Calculated properties

[AM05] TaNbO5 (space group #8): volume = 17.2 Å³/atom
[HSE06 hybrid DFT] AgBO2 (space group #122): volume = 9.2 Å³/atom
[HSE06 hybrid DFT] IrRh2Al4 (space group #65): volume = 14.6 Å³/atom
[r2SCAN meta-GGA] Co3SiGe3 (space group #8): volume = 13.4 Å³/atom
[EAM (force field)] Ta2MoCo9 (space group P-3m1): volume = 12.3 Å³/atom
[PET-OMAD-S (machine-learned potential)] YLu2Sc3Pd6 (space group Immm): volume = 18.7 Å³/atom
[r2SCAN+D3(BJ)] AsSb5 (space group #8): volume = 31.6 Å³/atom
[DFT (PBEsol)] Pt5Pd3 (space group P4/mmm): volume = 14.8 Å³/atom
[r2SCAN meta-GGA] TiVB2 (space group Pm): volume = 9.8 Å³/atom
[rev-vdW-DF2] IrPt2S6 (space group #12): volume = 19.3 Å³/atom
[MACE-MPA-0 (machine-learned potential)] Cu2SiSeTe2 (space group #36): volume = 24.9 Å³/atom
[PET-MAD-S 1.6 (machine-learned potential)] Rb2BaCd2Se2S2 (space group #8): volume = 32.7 Å³/atom
[r2SCAN meta-GGA] BaMgSi (space group #62): volume = 27.9 Å³/atom [observed: BaMgSi (P4/nmm): volume = 27.88 Å³/atom (diffraction)]
[SevenNet-l3i5+D3(BJ) (machine-learned potential)] GeSSe (space group P21/c): volume = 24.8 Å³/atom
[r2SCAN meta-GGA] Al8N4As3P (space group #8): volume = 15.2 Å³/atom
[r2SCAN meta-GGA] CsAuSe2S (space group #15): volume = 32.1 Å³/atom